Simulation summary

* rhombohedral LaNiO3, (11-20) facet, 8.1 Å thick layer: DFT-r2SCAN density of states within about 0.2 eV of the Fermi level 0.178 states/eV per atom, spin polarisation near the Fermi level 52.80 %, largest spin moment on one atom 1.034 μB
* MgHgZnS3 (Imm2), (010) facet, 6.0 Å thick layer: PET-OMat-S (machine-learned potential) surface energy 0.4 J/m²
* VWIr2 (P4/mmm), Va_{W}⁰, supercell of 32 atoms: DFT-HSE06 density of states within about 0.4 eV of the Fermi level 0.650 states/eV per atom
* Sc2RuGeSi (C2/m), (010) surface, 6.1 Å film: DFT-r2SCAN surface energy 2.1 J/m²
* SrV2O5 (Pmmn): vdW-DF2 largest spin moment on one atom 0.891 μB
* Fe3C-type Pt3Si, Cu_{Pt} (site 2 of 2), 1-in-24 replacement: DFT-r2SCAN lattice constant a 5.652 Å, lattice constant b 7.561 Å, lattice constant c 5.533 Å, mean distance from the doped site to its 2 nearest neighbours 2.570 Å, change in volume per atom -0.397 %
* SiC3O8 (C2): DFT-r2SCAN (remark: doubtful: the cell and its end members may not have kept one structure) energy of mixing from SiO2 and CO2 in the P1 structure 23.76 meV/atom
* Zr4AlAs (P4/mcc): DFT-r2SCAN volume 20 Å³ per atom
* NbC (P-6m2): DFT-r2SCAN volume 12 Å³ per atom [measured: NbC (Fm-3m): volume 11.16 Å³/atom (diffraction)]
* Au5In (P4/mmm), Zn_{Au} (next to 9 Au and 1 In), 1-in-20 replacement: PET-OMat-S (machine-learned potential) substitution energy -0.3 eV
* SrIn5 (P6/mmm), (10-10) surface, 9.0 Å film: DFT-PBEsol surface energy 0.7 J/m²
* TiAuAl (P63/mmc): PET-OMAD-S (machine-learned potential) volume 16 Å³ per atom